DFT results

Within HSE06, LaPt2Zn4 (100) in #136 (t_film = 11.3 Å) is found to have a theoretical E_gap of 0.0 eV. BeGeN2 in Pna21 was studied in HISS+SOC, where its theoretical E_gap equals 6.0 eV. As measured, BeGeN2 (Pmc21) has a band gap of 4.9 eV (powder, diffuse reflectance). Within r2SCAN, Cd3Hg2S3Se2 (100) in #5 (t_film = 14.1 Å) is found to have a theoretical E_gap of 1.1 eV. Within PBEsol, ZnNbF6 in #71 is found to have a theoretical E_gap of 0.0 eV. Within r2SCAN, Ti2TaMo2 (0001) in #166 (t_film = 9.2 Å) is found to have a theoretical E_gap of 0.0 eV. Within PBEsol+DMFT, Co2PdSe4 in C2/m is found to have a theoretical E_gap of 0.0 eV. Within r2SCAN, Hf3Zr3C2P2 in #8 is found to have a theoretical E_gap of 0.0 eV. The (110) surface of VMnAl2 in F-43m (8.3 Å film) was studied in HSE06 (remark: doubtful), where its theoretical E_gap equals 0.0 eV. NaSr4Ta3O12 in #229 was studied in HSE06, where its theoretical E_gap equals 4.7 eV. ThOPo in #129 was studied in r2SCAN+rVV10, where its theoretical E_gap equals 0.8 eV. SrCoO6At in #149 was studied in PBEsol, where its theoretical E_gap equals 0.5 eV. Within r2SCAN+D3(BJ), a 2D slab of CdCl2-type NiO2 (4-layer stack) is found to have a theoretical E_gap of 1.4 eV.